Simulation summary

| Crystal | Symmetry | System | experiment | Method | Remark | Average volume per atom [Å³/atom] |
|---|---|---|---|---|---|---|
| Cu2CdSiSe4 | Pmn21 | +2% uniaxial strain along [100] | - | DFT-HSE06 | - | 22.9 |
| Au8 Ta1 W1 | Cmmm | - | - | SOGGA | - | 16.6 |
| Ag2 Pb1 S4 Sr1 | I-42m | uniaxially strained by -1.5% along [100] | - | DFT-r2SCAN | - | 23.6 |
| TiSn3Se8 | P2/m | +1.2% uniaxial strain along [100] | - | HSE06+D3(BJ) | - | 23.8 |
| Ca1 La1 Pd1 Zn2 | C2 | - | - | PET-OMAD-S (machine-learned potential) | - | 21.8 |
| Cd2 Hg1 Mg1 O4 | Cmmm | - | - | DFT-r2SCAN | - | 12.5 |
| Ga1 In1 O4 Zn1 | R3m | uniaxially strained by -4.5% along [11-20] | - | optB88-vdW | - | 12.0 |
| Be2 Bi3 Sb1 Si2 | C2 | - | - | DFT-PBEsol | - | 26.1 |
| CsGeSb | P3m1 | - | - | MS2 | - | 35.7 |
| S1 Sc1 Ti1 | P4/nmm | - | - | HISS | - | 18.0 |
| D03 Mn3Ga | Fm-3m | - | - | DFT-PBEsol | not the ground state | 11.3 |
| Rh | P63/mmc | -1% equibiaxial strain in (0001) | unstrained Rh (Fm-3m): volume 13.75 Å³/atom (diffraction) | r2SCAN+SOC | - | 13.6 |
| Ta3NbRh4In2 | Amm2 | -0.8% biaxial strain in the (010) plane | - | DFT-HSE06 | - | 16.7 |
| Sc2RuCo | Fm-3m | - | - | TPSS | - | 15.6 |
| Al2 B2 Ca1 O7 | R32 | - | - | DFT-r2SCAN | - | 13.1 |
| CsRb2BiF6 | R3 | -0.5% biaxial strain in the (0001) plane | - | r2SCAN+SOC | - | 23.2 |